{"formula": "InAg₂Sb", "sg": "P6̄m2, #187", "xc": "PBEsol", "mean atomic volume [Å³ per atom]": 22.4}
{"formula": "NbW", "sg": "Pm3̄m, #221", "case": "superlattice with 1/1 periodicity", "xc": "PBEsol", "mean atomic volume [Å³ per atom]": 16.5}
{"formula": "Ta₂TiB₆", "sg": "R3̄m, #166", "xc": "PET-OMAD-S (machine-learned potential)", "mean atomic volume [Å³ per atom]": 8.8}
{"formula": "LiTaF₆", "sg": "R3̄, #148", "xc": "PET-OMAD-S (machine-learned potential)", "mean atomic volume [Å³ per atom]": 15.2}
{"formula": "CaSn", "sg": "Cmcm, #63", "xc": "PBEsol", "mean atomic volume [Å³ per atom]": 29.3}
{"formula": "LaZn", "sg": "Pm-3m", "xc": "PBE", "mean atomic volume [Å³ per atom]": 26.7, "measured": "volume = 26.37 Å³/atom (diffraction)"}
{"formula": "YAuSn", "sg": "P6₃mc, #186", "xc": "r2SCAN", "mean atomic volume [Å³ per atom]": 23.5, "measured": "volume = 22.87 Å³/atom (diffraction)"}
{"formula": "rock-salt ScS", "sg": "Fm3̄m, #225", "xc": "PET-MAD-S 1.6 (machine-learned potential)", "mean atomic volume [Å³ per atom]": 17.7, "measured": "volume = 17.23 Å³/atom (diffraction)"}
{"formula": "GaAlN₂", "sg": "R3m, #160", "case": "external pressure of 1.5 GPa", "xc": "PET-MAD-S 1.6 (machine-learned potential)", "mean atomic volume [Å³ per atom]": 10.8}
{"formula": "AlB2-type TiB₂", "sg": "P6/mmm, #191", "xc": "r2SCAN", "mean atomic volume [Å³ per atom]": 8.5, "measured": "volume = 8.59 Å³/atom (diffraction)"}
{"formula": "Mo₂CGe", "sg": "P6̄m2, #187", "xc": "r2SCAN", "mean atomic volume [Å³ per atom]": 12.9}
{"formula": "WC-type HfS", "xc": "LDA", "mean atomic volume [Å³ per atom]": 16.3}
{"formula": "BeCdSSe", "sg": "P3m1, #156", "case": "ε_biax = -2.4% in the (0001) plane", "xc": "PBEsol+D3(BJ)", "mean atomic volume [Å³ per atom]": 19.1}
{"formula": "hcp Cd", "sg": "P63/mmc", "case": "at 3 GPa", "xc": "r2SCAN", "mean atomic volume [Å³ per atom]": 20.9, "measured": "Cd (P63/mmc) at ambient pressure: volume = 21.59 Å³/atom (diffraction)"}
{"formula": "InTe-II", "xc": "PET-OMAD-S (machine-learned potential)", "mean atomic volume [Å³ per atom]": 29.0, "measured": "volume = 29.22 Å³/atom (diffraction)"}
{"formula": "cubic InP", "sg": "F4̄3m, #216", "case": "[110] axis strained uniaxially by -2.4%", "xc": "PET-MAD-S 1.6 (machine-learned potential)", "mean atomic volume [Å³ per atom]": 25.4, "measured": "unstrained InP (F-43m): volume = 25.27 Å³/atom (diffraction)"}